Calculated properties

trigonal Co3PdMn2 (space group P3m1), +4.5% shear deformation between [0001] and [11-20] by DFT-r2SCAN => magnetic moment per atom 1.59 μB per atom
cubic MnPdNiGe (space group F-43m) by revTPSS => magnetic moment per atom 1.02 μB per atom
cubic GdPt4In (space group F-43m) by DFT-PBEsol => magnetic moment per atom 1.16 μB per atom
cubic IrCoAgAl (space group F-43m) by RPBE => magnetic moment per atom 0.36 μB per atom
monoclinic CrFeNi4O8 (space group C2/m) by PBE+U => magnetic moment per atom 0.43 μB per atom
cubic FePtMn2 (space group F-43m) by DFT-PBE => magnetic moment per atom 1.90 μB per atom
hexagonal Mn6GaBi (space group P-6m2) by r²SCAN+rVV10 => magnetic moment per atom 2.27 μB per atom
monoclinic NaTiSi2O6 (space group C2/c) by SCAN => magnetic moment per atom 0.10 μB per atom
hexagonal Mn4GaAlO7 (space group P6_3/mmc) by PBE+U => magnetic moment per atom 0.00 μB per atom
orthorhombic FeNiB2 (space group Amm2) by DFT-r2SCAN => magnetic moment per atom 0.35 μB per atom
trigonal Cr2MnP3 (space group P-3m1) by DFT-PBEsol (remark: doubtful) => magnetic moment per atom 0.20 μB per atom
Ni2NF (space group R3m) by PBE+U => magnetic moment per atom 0.76 μB per atom
hexagonal MnSe (manganese selenide) (space group P6_3/mmc), (11-20) plane strained biaxially by +2.4% by DFT-PBEsol (remark: not the ground state) => magnetic moment per atom 2.02 μB per atom
tetragonal Ba2CrSn2O8 (space group P4bm) by DFT-r2SCAN => magnetic moment per atom 0.15 μB per atom
rhombohedral CrZnTe2 (space group R-3m) by DFT-r2SCAN (remark: not the ground state) => magnetic moment per atom 0.93 μB per atom
cubic LaSnRuTiO6 (space group F-43m) by AM05 => magnetic moment per atom 0.07 μB per atom
CsRe2O6 (space group Fd-3m) by DFT-HSE06 => magnetic moment per atom 0.33 μB per atom
Ba2FeSnO6 (space group P4/mmm) by DFT-r2SCAN => magnetic moment per atom 0.40 μB per atom
Ti2MnFe (space group P4/mmm) by PBE+D2 => magnetic moment per atom 0.14 μB per atom
full-Heusler Co2MnGa by DFT-PBEsol => magnetic moment per atom 1.02 μB per atom; vs measured: saturation moment per atom = 1.012 μB (L21 full Heusler (Cu2MnAl type), magnetometry)
tetragonal RuCoSnAl (space group P4mm), (001) plane strained biaxially by +2%, remaining dimensions unchanged by DFT-r2SCAN => magnetic moment per atom 0.15 μB per atom
orthorhombic Mg2CuO3 (space group Immm) by DFT-PBEsol => magnetic moment per atom 0.11 μB per atom
Pb2HfRuO6 (space group I4/m), +2.4% biaxial strain in the (110) plane, other dimensions held by DFT-PBEsol => magnetic moment per atom 0.20 μB per atom
monoclinic Li2CrO3 (space group Cc) by DFT-PBE => magnetic moment per atom 0.33 μB per atom